Task: estimate the hybrid DFT (HSE06) result for trigonal SrZn2P2 (space group P-3m1, #164).
Answer: calculated minimum vertical gap between the valence and conduction bands 1.79 eV
When it is measured, the smallest direct gap is 1.89 eV (powder, diffuse reflectance).